Simulation summary

[DFT (r2SCAN)] Na2ScPSe2S2 (space group P2/m, No. 10): hole mass (harmonic mean over directions) = 0.368 m_e
[SCAN0] Ga4As3Bi (space group P-43m, No. 215): volume = 24.3 Å³/atom
[DFT (r2SCAN)] Sr3V2O8 (space group R-3m, No. 166), +1.5% [1-100] uniaxial strain (remark: doubtful): hole mass (harmonic mean over directions) = 2.129 m_e
[r2SCAN+SOC] CdS (space group R3m, No. 160): calculated smallest direct gap = 1.577 eV; vs measured: CdS (P63mc): band gap 2.4 eV (bulk)
[DFT (r2SCAN)] Sc5Bi4S (space group I4/mmm, No. 139): volume = 25.4 Å³/atom
[rVV10] TaW3S7Te (space group P3m1, No. 156): formation energy = -0.81 eV/atom
[r2SCAN+rVV10] TiMoReS6 (space group P3m1, No. 156), using the TiMoReSe6 cell parameters (remark: doubtful): density of states within about 0.2 eV of the Fermi level = 0.384 states/eV per atom, spin polarisation near the Fermi level = 23.34 %, largest spin moment on one atom = 0.318 μB
[DFT (r2SCAN)] Hg3Zn3Se4Te2 (space group Cm): volume = 28.0 Å³/atom
[DFT (PBEsol)] Fe6RuGe (space group P4/mmm, No. 123): volume = 11.6 Å³/atom
[rev-vdW-DF2] ZrSn2Se6 (space group P-3m1): elastic constant C33 = 31.86 GPa, elastic constant C44 = 9.44 GPa, Poisson's ratio (Hill average) = 0.250, hole mass (harmonic mean over directions) = 0.595 m_e
[MACE-MPA-0 (machine-learned potential)] ordered In0.4Ga0.6P0.8As0.2 (space group Cm, No. 8): elastic Debye temperature = 323.3 K
[DFT (r2SCAN)] Na2Hg2CaBi2 (space group R-3m, No. 166), ε_biax = +2% in the (0001) plane: lattice constant a = 5.330 Å, lattice constant c = 26.31 Å, density = 6.966 g/cm³, mean distance to the nearest neighbour = 3.222 Å, shortest distance from Bi to its first shell of neighbours = 3.149 Å, longest distance from Bi to its first shell of neighbours = 3.672 Å
[DFT (PBEsol)] Sr2AlTaO6 (space group P4/mmm, No. 123), initial symmetry P4/mmm, configuration 1: calculated band gap = 2.76 eV
[DFT (r2SCAN)] CsMoBr6 (space group R-3m, No. 166): formation energy = -1.12 eV/atom
[WC] Y2Rh5P2 (space group P4/mmm, No. 123): calculated band gap = 0.00 eV
[DFT (PBEsol)] K2BaIrO5 (space group Immm, No. 71), pressurized to 4 GPa: density of states within about 0.2 eV of the Fermi level = 0.633 states/eV per atom
[PET-OMat-S+D3(BJ) (machine-learned potential)] α-MnMoO4-type CrVO4: volume = 12.3 Å³/atom; vs measured: volume 11.66 Å³/atom (293 K, diffraction)
[CAM-B3LYP] C28H14Cl2N4 (space group P-1, No. 2), +2.25% equibiaxial strain in (001), other strain components zero (remark: doubtful: the k-mesh, or the interpolation on it, may be too coarse): calculated band gap = 1.72 eV
[LAK] ZrPdCuIn (space group F-43m, No. 216): formation energy = -0.46 eV/atom
[vdW-DF-cx] Ag3Ir2Co5 (space group P3m1, No. 156): density of states within about 0.2 eV of the Fermi level = 0.999 states/eV per atom, spin polarisation near the Fermi level = -19.10 %, largest spin moment on one atom = 1.661 μB
[DFT (r2SCAN)] WCr10 (space group C2/m, No. 12): lattice constant a = 9.051 Å, lattice constant b = 2.871 Å, lattice constant c = 10.35 Å, density = 9.008 g/cm³, mean distance to the nearest neighbour = 2.453 Å, β of the conventional cell = 105.2 °
[vdW-DF3-opt2] Pd7Al3 (space group C2/m, No. 12), ε_biax = -2.4% in the (010) plane: density of states within about 0.2 eV of the Fermi level = 0.306 states/eV per atom
[TM] ScFeSb (space group P6_3mc, No. 186) (remark: doubtful): volume = 18.1 Å³/atom
[PET-MAD-S 1.6 (machine-learned potential)] ordered Sn0.5Ge0.5Se0.125S0.125Te0.75 (space group P-1, No. 2): formation energy = -0.16 eV/atom
[r2SCAN+D3(BJ)] LiH3O2 (space group C2/m, No. 12), ε_biax = +1.5% in the (001) plane: energy relative to the unstrained cell = 0.039 meV/atom, mean in-plane stress, positive in tension = 0.798 GPa
[hybrid DFT (HSE06)] Sr2FeNbO6 (space group C2/m), +1.2% uniaxial strain along [010] (remark: not the ground state): lattice constant a = 9.666 Å, lattice constant b = 5.666 Å, lattice constant c = 5.608 Å, density = 5.577 g/cm³, mean distance to the nearest neighbour = 2.093 Å, shortest distance from Fe to its first shell of neighbours = 2.003 Å
[DFT (r2SCAN)] NbAuMg (space group P6_3/mmc, No. 194): density of states within about 0.2 eV of the Fermi level = 0.766 states/eV per atom, shear modulus (Hill average) = 30.96 GPa, Young's modulus (Hill average) = 85.96 GPa, elastic constant C11 = 176.1 GPa, elastic constant C12 = 115.1 GPa, elastic constant C13 = 81.10 GPa
[PET-OMAD-S (machine-learned potential)] KBaMo6S6 (space group P-6, No. 174): lowest optical phonon at the zone centre (negative if imaginary) = 38.67 cm⁻¹
[GLLB-SC] HgTl2PbBr4 (space group C2/m), -1% biaxial strain in the (100) plane: hole mass (harmonic mean over directions) = 0.569 m_e
[DFT (r2SCAN)] NiAgCu2 (space group P2/m, No. 10), ε_biax = +1% in the (100) plane: longest distance from Ni to its first shell of neighbours = 2.694 Å, strain normal to the (100) plane = -0.787 %
[HISS] Ca4Ni4Cd (space group C2/m): volume = 21.3 Å³/atom
[optB88-vdW] HgFeRh4Al2 (space group P4/mmm, No. 123): density of states within about 0.2 eV of the Fermi level = 0.315 states/eV per atom, spin polarisation near the Fermi level = -35.95 %, largest spin moment on one atom = 3.139 μB